DFT results

Crystal & Symmetry & measured & Method & Volume [Å3/atom] \\
\hline
TaMoCSi & #160 & - & PET-OMat-S (machine-learned potential) & 13.6 \\
LiNbO3-type magnesium metasilicate & - & MgSiO3 (Pbca): volume 10.41 Å³/atom (diffraction) & MACE-MPA-0 (machine-learned potential) & 8.7 \\